Task: estimate the DFT (PBEsol) result for NbP (space group I41md, tetragonal).
Answer: elastic modulus C44 104.3 GPa, polycrystalline Poisson's ratio ν (Hill average) 0.269, speed of sound (longitudinal, polycrystalline) 7.275 km s⁻¹, transverse elastic wave velocity in the polycrystal 4.088 km s⁻¹ and Debye characteristic temperature from elastic data 542.7 K
Measurements on it find a C44 of 109 GPa (tetragonal non-centrosymmetric, single crystal, 77 K, ultrasound pulse-echo).

Q: What does PET-OMat-S (machine-learned potential) give for Mg5Co9As7 (space group P-6, hexagonal)?
A: The elastic modulus C44 is 47.45 GPa, the polycrystalline Poisson's ratio ν (Hill average) is 0.351, the speed of sound (longitudinal, polycrystalline) is 5.241 km s⁻¹, the transverse elastic wave velocity in the polycrystal is 2.513 km s⁻¹ and the Debye characteristic temperature from elastic data is 347.9 K.